Hf5CuSn3 (P63/mcm): theory against experiment

Lattice constant a. Calculations give 8.484 Å with DFT (PBEsol). In the lab it is 8.51 Å (X-ray powder diffraction).

Lattice constant c. Calculations give 5.751 Å with DFT (PBEsol). Experiment gives 5.815 Å (X-ray powder diffraction).